First-principles data

When Ga2Al2AsP3 (Pm) is calculated with GGA-PBEsol, the ω_max(Γ) of the simulation cell is 436.0 1/cm and the ΔH_mix relative to GaAlAs2 (Pmn21) and GaAlP2 (Pmn21) is 0.952 meV per atom.
We ran GGA-PBEsol on a Sc2GaAlN4(11-20) slab (P3m1) (film thickness 6.6 Å) and found that its surface energy γ is 1.6 J m-2.
We ran GGA-PBE on a MgZn2O3(11-20) slab (P3m1) (film thickness 8.2 Å) and found that its electron affinity χ is 4.0 eV.
When a SnSi3(11-20) slab (R3m) (H-terminated 6.1 Å slab) is calculated with GGA-PBEsol, the electron affinity χ is 3.3 eV.
When a Si4CGe3(010) slab (Cm) (film thickness 5.5 Å) is calculated with r²SCAN+D3(BJ)-ATM (remark: doubtful: it includes the strain energy of another functional's geometry), the surface energy γ is 1.2 J m-2.
When Nb substituting for Ti (11-fold site) in HfTi3O8 (Cm) (16.7% Nb) is calculated with GGA-PBE (remark: doubtful: the moment doesn't fit the electron count, so bands are partly filled on this k-mesh), the total magnetization of the cell is 0.556 μB and the maximum spin magnetic moment on a single atom is 0.142 μB.
We ran GGA-PBEsol on an α-Sr2VO4(001) slab (film thickness 19.2 Å) and found that its work function is 1.9 eV.
When Hf2TiSnO8 (Immm) is calculated with GGA-PBEsol, the ΔH_mix relative to HfTiO4 (Cmmm) and HfSnO4 (Cmmm) is 17.02 meV per atom and the directional harmonic mean hole mass ⟨1/mh*⟩⁻¹ is 1.842 m₀.
As measured, V2C (Pbcn) has a volume of 10.99 Å³/atom (diffraction). We ran PET-OMat-S (machine-learned potential) on V2C (P-3m1) and found that its volume is 11 Å^3/atom.
When a MnP-type nickel monosilicide(001) slab (Pnma) (film thickness 8.3 Å) is calculated with GGA-PBEsol, the surface energy γ is 2.1 J m-2.
We ran rev-vdW-DF2 on a 2D sheet of PbBr2 (lead(II) bromide) (Cmce) (1L nanosheet) and found that its average nearest-neighbor distance is 3.057 Å, its thickness between the outermost atoms is 3.419 Å and its unit-cell parameter a is 4.390 Å.
In the lab, GaS (3-layer polytype, R-3m) shows a band gap of 2.55 eV (film, room-temperature photoluminescence). We ran PBE+D3(BJ) on Sn substituting for Ga in GaS (R-3m) (1 in 14) and found that its computed widest DOS gap near the Fermi level EF is 0.848 eV and its computed energy gap between occupied and unoccupied states is 0.000 eV.
We ran DFT-LDA on a ReCoSi2(001) slab (P21) (film thickness 4.7 Å) and found that its density of states within about 0.2 eV of the Fermi energy is 1.138 states/eV per atom.
We ran GGA-PBEsol on La2Mg3Cd5 (Amm2) and found that its density of states within about 0.4 eV of the Fermi energy is 0.703 states/eV per atom.
In the lab, ZnS (8-layer polytype, P63mc) shows a volume of 19.71 Å³/atom (diffraction). When rock-salt ZnS (Fm-3m) is calculated with PET-OMAD-S (machine-learned potential), the volume is 16 Å^3/atom.
When a Hf-on-Zr substitution (HfZr) in zirconium carbosulfide MAX phase (P63/mmc) (25% Hf substitution) is calculated with DFT-LDA, the density of states within about 0.4 eV of the Fermi energy is 0.215 states/eV per atom.
We ran GGA-PBE on WMoGe2Si2 (Amm2) and found that its density of states within about 0.2 eV of the Fermi energy is 0.155 states/eV per atom.
When a HfZr2S6(10-10) slab (P-3m1) (film thickness 8.1 Å) is calculated with GGA-PBE (remark: doubtful: it includes the strain energy of another functional's geometry), the surface energy γ is 0.1 J m-2.
We ran GGA-PBEsol on a neutral Te vacancy (site 5 of 6) in a sheet of Bi2InSbTe6 (20-atom cell) and found that its thickness between the outermost atoms is 7.379 Å, its mean outward relaxation of the nearest neighbours around the defect is -0.058 Å and its displacement d_max of the most displaced host atom is 0.156 Å.
We ran PBE0@PBE on GeSiO4 (Cmmm) and found that its computed widest DOS gap near the Fermi level EF is 5.955 eV and its computed energy gap between occupied and unoccupied states is 5.955 eV.
Measurements on CdS (P63mc) find a volume of 25.12 Å³/atom (diffraction). We ran PBEsol+D3 on wurtzite cadmium sulphide (P63mc) and found that its volume is 24 Å^3/atom.
When As substituting for Na in Au2Na (Fd-3m) (1 in 8) is calculated with PET-OMAD-S (machine-learned potential), the substitution energy is 1.7 eV.
We ran PW91 on the (11-20) surface of CdZnS2 (R3m) (3.9 Å film) and found that its computed band-gap energy is 2.6 eV.
We ran PBE+D3(BJ) on a neutral vacancy on the Mo sublattice (VMo) (site 1 of 2) in NbMo3S8 (P-6m2) (36-atom supercell, referenced to the pure elements) and found that its energy of formation is 6.9 eV.
We ran DFT-LDA on a Rh2SiGe(010) slab (Pmc21) (film thickness 6.4 Å) (remark: doubtful: it includes the strain energy of another functional's geometry) and found that its surface energy γ is 2.6 J m-2.
We ran GGA-PBEsol on the (001) surface of Zn2Al3 (C2/m) (6.0 Å film) and found that its density of states within about 0.2 eV of the Fermi energy is 0.420 states/eV per atom.
We ran PBE+D3(BJ) on a sheet of WSTe (R3m) (4 layers) (remark: doubtful) and found that its work function is 5.7 eV.
We ran rev-vdW-DF2 on an AlBN2(11-20) slab (R3m) (film thickness 5.7 Å) and found that its valence band maximum below the vacuum level is 5.4 eV.
We ran GGA-PBEsol on Hf substituting for Ti in FeB-type TiSi (Pnma) (6.25% Hf) and found that its unit-cell parameter a is 6.487 Å, its unit-cell parameter b is 3.628 Å, its c-axis lattice parameter is 4.984 Å, its average bond length at the dopant site (7 nearest neighbors) is 2.661 Å and its change in cell volume per atom is 1.077 %.
We ran GGA-PBE on a neutral vacancy on the N sublattice (VN) (site 5 of 8) in GeSi2N4 (Pm) (supercell size: 28 atoms) (remark: doubtful) and found that its total magnetization of the cell is 0.415 μB and its maximum spin magnetic moment on a single atom is 0.050 μB.
When a Cu3Au-type AuAg3(111) slab (film thickness 9.4 Å) is calculated with PBEsol+D3(BJ) (remark: doubtful: it includes the strain energy of another functional's geometry), the surface energy γ is 1.8 J m-2.
When the (100) surface of alpha-PbO2-type GeO2 (Pbcn) (8.8 Å film) is calculated with rigid-ion Morse (force field), the surface energy γ is 2.8 J m-2.